Simulation summary

calcium carbide in Immm / r²SCAN / volume: 11 Å³ per atom [measured: CaC2 (P-1): volume = 16.32 Å³/atom (diffraction)]